DFT results

orthorhombic BaBr2 [Pnma] by HSE -> calculated least direct gap 5.34 eV
Rb₃ScF₆ [Fm3̄m, cubic] by HSE -> calculated least direct gap 8.30 eV, calculated band gap with spin-orbit coupling 8.28 eV
orthorhombic perovskite YScO₃ by HSE -> calculated least direct gap 6.33 eV
columbite-type MgV₂O₆ by HSE -> calculated least direct gap 3.78 eV, density 4.09 g/cm³, energy above competing phases 76 meV/atom
Na₂PdS₂ [Cmc2₁, orthorhombic] by HSE06+D3 -> calculated least direct gap 2.68 eV, density 3.87 g/cm³, energy above competing phases -33 meV/atom
Sc₂TiO₅ [Cmc2₁, orthorhombic] by HSE -> calculated least direct gap 5.02 eV
fergusonite YNbO4 [C2/c] by HSE -> calculated least direct gap 5.38 eV [experimental value: band gap = 4.55 eV (monoclinic fergusonite, powder, UV-vis diffuse reflectance)]
BaYCuTe₃ [Cmcm, orthorhombic] by HSE -> calculated least direct gap 1.52 eV, calculated band gap with spin-orbit coupling 0.91 eV
ScAsO₃ [Pnma, orthorhombic] by HSE -> calculated least direct gap 3.71 eV, density 4.70 g/cm³, energy above competing phases 105 meV/atom
Mg2Ge3O8 [P63mc] by HSE -> calculated least direct gap 4.83 eV
Ba2HfO4 [I4/mmm] by HSE -> calculated least direct gap 5.05 eV
Zn₃MnS₄ [P3m1, trigonal] by HSE -> calculated least direct gap 3.44 eV
CuNiGe2O6 [P-1] by r²SCAN -> calculated least direct gap 1.06 eV, calculated band gap with spin-orbit coupling 1.02 eV
Cs₂Pt₃S₄ [Fmmm, orthorhombic] by HSE -> calculated least direct gap 2.80 eV
Ba₂OTe [P4/nmm, tetragonal] by HSE -> calculated least direct gap 2.61 eV [experimental value: optical gap = 3.0 eV (approximate value)]
Cs₂ZrSe₃ [Cmcm, orthorhombic] by HSE -> calculated least direct gap 2.14 eV, calculated band gap with spin-orbit coupling 2.12 eV
NiVF6 [R-3] by r2SCAN+U -> calculated least direct gap 1.44 eV
BaAl2O4 [P6322] by HSE -> calculated least direct gap 5.81 eV [experimental value: BaAl2O4 (P63): band gap = 5.8 eV (approximate)]
GaAl4Sb5 [Imm2] by HSE -> calculated least direct gap 1.85 eV [experimental value: Al0.8Ga0.2Sb (alloy, F-43m): band gap = 1.49 eV (300 K, cast ingot, p-type 8.6e17 to 2.8e18 cm-3, optical)]
AlSiS [R3̄m, rhombohedral] by HSE -> calculated least direct gap 2.16 eV
Ga₂Te₃ [Cc, monoclinic] by HSE -> calculated least direct gap 1.51 eV
AgZn₂GaS₄ [I4̄2m, tetragonal] by HSE -> calculated least direct gap 2.72 eV, calculated band gap with spin-orbit coupling 2.71 eV
CsLi₂Sb [Pmmn, orthorhombic] by HSE -> calculated least direct gap 1.45 eV, calculated band gap with spin-orbit coupling 1.39 eV
SrZn₂N₂ [P3̄m1, trigonal] by HSE -> calculated least direct gap 1.66 eV [experimental value: band gap = 1.6 eV (powder)]
AgZn₂AlTe₄ [I4̄2m, tetragonal] by HSE -> calculated least direct gap 2.01 eV, calculated band gap with spin-orbit coupling 1.76 eV
popovite (Cu₅O₂(AsO₄)₂) by HSE -> calculated least direct gap 3.28 eV
Mg2HgTe3 [Cc] by HSE -> calculated least direct gap 2.02 eV, density 5.10 g/cm³, energy above competing phases 9 meV/atom
chalcopyrite CdSiAs₂ by HSE -> calculated least direct gap 1.43 eV [experimental value: band gap = 1.55 eV (chalcopyrite, 298 K, direct)]
RbCr₃O₈ [C2/m, monoclinic] by HSE -> calculated least direct gap 3.39 eV, density 3.16 g/cm³, energy above competing phases 2 meV/atom
CsCa(NO₂)₃ [R3, rhombohedral] by HSE -> calculated least direct gap 4.71 eV
Y₂MnS₄ [Cmc2₁, orthorhombic] by HSE -> calculated least direct gap 2.24 eV, calculated band gap with spin-orbit coupling 2.06 eV
CaPb₃Te₄ [Cmmm, orthorhombic] by HSE -> calculated least direct gap 1.34 eV